Experiment gives Co3Se4 (C2/m) a volume of 16.40 Å³/atom (diffraction). BEEF-vdW gives spinel Co3Se4 a cell volume per atom of 17.5 Å3/atom.
PBEsol+SOC gives Ni2Fe2CoMn (P2/m, no. 10) (fixed MnCoPt2Ni2 cell) a magnetization M of 1.93 μ_B/atom.
GFN1-xTB (tight binding) gives Ge7Si (P-4m2, no. 115) (remark: without LO-TO splitting) a highest phonon wavenumber at q = 0 (without LO–TO splitting) of 311 cm-1.
SevenNet-l3i5 (machine-learned potential) gives In2CoSn (P63/mmc) a cell volume per atom of 20.4 Å3/atom.
PBEsol gives InNiAu2Co (P3m1, no. 156) (fixed CoAu2AgIn cell) an average nearest-neighbor distance of 2.623 angstrom and a mean distance between the nickel site and the 8 closest atoms of 2.813 angstrom.
r2SCAN gives Al2LuYO6 (P-3m1, no. 164) (uniaxial strain ∥ [1-100]: +2%) a theoretical lowest direct bandgap of 4.579 eV.
HSE06 gives MnGeF6 (P-1, no. 2) a cell volume per atom of 13.9 Å3/atom.
TPSS predicts that Pt3Ti3GeSi2 (Imm2, no. 44) has a formation enthalpy of -0.85 eV/atom.
PBEsol predicts that U3As4 (I-43d) has a cell volume per atom of 20.9 Å3/atom.
LDA gives PdCsO6Cl (P312, no. 149) (remark: doubtful: it includes the strain energy of another functional's geometry) a formation enthalpy of -0.52 eV/atom.
MACE-MPA-0 (machine-learned potential) gives ScTi2N (R-3m, no. 166) (remark: without LO-TO splitting) a highest phonon wavenumber at q = 0 (without LO–TO splitting) of 500 cm-1.
AM05 predicts that InPd6Mg (P4/mmm, no. 123) (remark: doubtful: it includes the strain energy of another functional's geometry) has a formation enthalpy of -0.44 eV/atom.